Computed values

compound & symmetry & system & theory & remark & result & experimental value \\
\hline
SnTe2 & No. 187 & - & rev-vdW-DF2 & doubtful & density of states within about 0.4 eV of the Fermi level 0.583 states/eV per atom & - \\
FeIn12 & No. 204 & - & DFT-PBEsol & - & density of states within about 0.4 eV of the Fermi level 0.525 states/eV per atom; spin polarisation near the Fermi level -19.83 %; largest spin moment on one atom 2.441 μB & - \\
Nb2S5 & No. 51 & - & DFT-PBEsol & - & density of states within about 0.4 eV of the Fermi level 0.558 states/eV per atom & - \\
W4Cr9 & No. 166 & -0.8% biaxial strain in the (0001) plane & rVV10 & - & density of states within about 0.4 eV of the Fermi level 1.119 states/eV per atom & - \\
C10Br22 & No. 2 & -0.8% biaxial strain in the (100) plane & rVV10 & - & density of states within about 0.4 eV of the Fermi level 0.147 states/eV per atom; energy relative to the unstrained cell 0.288 meV/atom; mean in-plane stress, positive in tension -0.239 GPa & - \\
LuCu6O8 & No. 225 & - & DFT-r2SCAN & - & density of states within about 0.4 eV of the Fermi level 0.433 states/eV per atom; shear modulus (Hill average) 43.40 GPa; Young's modulus (Hill average) 118.6 GPa; elastic constant C11 201.3 GPa; elastic constant C12 122.1 GPa; elastic constant C44 46.13 GPa & - \\
Au2GeSe3 & No. 157 & - & DFT-r2SCAN & - & density of states within about 0.4 eV of the Fermi level 0.491 states/eV per atom & - \\
Hf4ZrMn5 & No. 123 & spins alternating (110) planes & DFT-r2SCAN & - & density of states within about 0.4 eV of the Fermi level 1.330 states/eV per atom; largest spin moment on one atom 0.909 μB & - \\
Ta2CN & No. 164 & - & rSCAN & - & density of states within about 0.4 eV of the Fermi level 0.323 states/eV per atom & - \\
HfFe6Ge6 & P6/mmm & -0.8% biaxial strain in the (10-10) plane & BLYP & - & density of states within about 0.4 eV of the Fermi level 0.972 states/eV per atom; spin polarisation near the Fermi level -33.93 %; largest spin moment on one atom 1.521 μB & HfFe6Ge6 (P6/mmm): ordered moment 1.9 μB (for Fe, at a low temperature, by neutron diffraction, on a powder) \\
MnFe8Co3Pd4 & No. 99 & - & DFT-PBEsol & - & density of states within about 0.4 eV of the Fermi level 0.966 states/eV per atom; spin polarisation near the Fermi level -37.36 %; shear modulus (Hill average) 81.35 GPa; Young's modulus (Hill average) 215.2 GPa; elastic constant C11 312.8 GPa; elastic constant C12 95.69 GPa & - \\
Fe4Co4SiGe3 & P-1 & - & HSE12s & doubtful: the cells may be in different spin or electronic states, so their differences needn't come from the stated change & density of states within about 0.4 eV of the Fermi level 0.232 states/eV per atom; spin polarisation near the Fermi level -11.41 % & - \\
U2Ni3Al & No. 194 & +0.8% uniaxial strain along [11-20] & DFT (LDA) & - & density of states within about 0.4 eV of the Fermi level 1.935 states/eV per atom; spin polarisation near the Fermi level 10.61 %; largest spin moment on one atom 0.515 μB & - \\
Ru6Cu2IrCo6 & No. 8 & -1.6% uniaxial strain along [001] & DFT-r2SCAN & not the ground state & density of states within about 0.4 eV of the Fermi level 1.005 states/eV per atom; spin polarisation near the Fermi level -10.48 %; largest spin moment on one atom 2.045 μB; energy relative to the unstrained cell 3.695 meV/atom; uniaxial stress, positive in tension -5.770 GPa & - \\
TiSnPt10P2 & No. 139 & - & DFT (LDA) & - & density of states within about 0.4 eV of the Fermi level 0.547 states/eV per atom & - \\
Cd3Dy & No. 139 & +2.4% uniaxial strain along [110], other dimensions held & DFT-PBEsol & - & density of states within about 0.4 eV of the Fermi level 1.417 states/eV per atom; energy relative to the unstrained cell -14.20 meV/atom; uniaxial stress, positive in tension 1.525 GPa & - \\
Ru2CuAl6 & No. 12 & Immm order & DFT-HSE06 & - & density of states within about 0.4 eV of the Fermi level 0.387 states/eV per atom & - \\
Mo3IrPtAl3 & R3 & - & DFT-r2SCAN & - & density of states within about 0.4 eV of the Fermi level 0.769 states/eV per atom & - \\
Zr2WTiTe8 & No. 12 & -4.5% biaxial strain in the (100) plane & rev-vdW-DF2 & - & density of states within about 0.4 eV of the Fermi level 0.602 states/eV per atom; mean in-plane stress, positive in tension -4.446 GPa & - \\
Pd12Ag3Sn & No. 123 & - & DFT-PBEsol & - & density of states within about 0.4 eV of the Fermi level 0.919 states/eV per atom & - \\
Zr4Ag3Pd5Sn4 & No. 215 & - & MS2 & - & density of states within about 0.4 eV of the Fermi level 0.330 states/eV per atom & - \\
Ta8NbV5 & No. 6 & -3% uniaxial strain along [100], other dimensions held & DFT-PBEsol & - & density of states within about 0.4 eV of the Fermi level 1.401 states/eV per atom; energy relative to the unstrained cell 12.96 meV/atom; uniaxial stress, positive in tension -8.640 GPa & - \\
FeTi2S4 & No. 227 & - & optB88-vdW & - & density of states within about 0.4 eV of the Fermi level 0.949 states/eV per atom; largest spin moment on one atom 2.766 μB & - \\
K2ZrTaN6 & No. 123 & P4/mmm order with 33% unlike pairs & optB88-vdW & - & density of states within about 0.4 eV of the Fermi level 1.013 states/eV per atom & - \\
Pb3Ag2Zn2P4 & P-3m1 & - & DFT-PBEsol & - & density of states within about 0.4 eV of the Fermi level 0.179 states/eV per atom & - \\
Sc6Co3AsP2 & No. 5 & at 7.5 GPa & DFT-PBEsol & - & density of states within about 0.4 eV of the Fermi level 0.668 states/eV per atom & - \\
RhNiAg2Al4 & No. 44 & - & DFT-HSE06 & - & density of states within about 0.4 eV of the Fermi level 0.243 states/eV per atom & - \\
Li3MgPt4Zn4 & No. 8 & - & vdW-DF3-opt1 & - & density of states within about 0.4 eV of the Fermi level 0.243 states/eV per atom & - \\
Mn3FeCo2Ni6 & No. 25 & +2% biaxial strain in the (001) plane & HISS & - & density of states within about 0.4 eV of the Fermi level 0.333 states/eV per atom; spin polarisation near the Fermi level -46.83 %; largest spin moment on one atom 3.933 μB & - \\
CrRh3 & No. 221 & spins parallel & PBEsol+SOC & - & density of states within about 0.4 eV of the Fermi level 0.995 states/eV per atom; largest spin moment on one atom 1.722 μB; largest orbital moment on one atom, in size 0.020 μB & - \\
Li2Se2SbPS2 & No. 6 & on the lattice of Li2Se2AsPS2 & DFT-PBEsol & - & density of states within about 0.4 eV of the Fermi level 0.070 states/eV per atom & - \\
TaCo3 & No. 166 & - & DFT-r2SCAN & - & density of states within about 0.4 eV of the Fermi level 0.889 states/eV per atom & - \\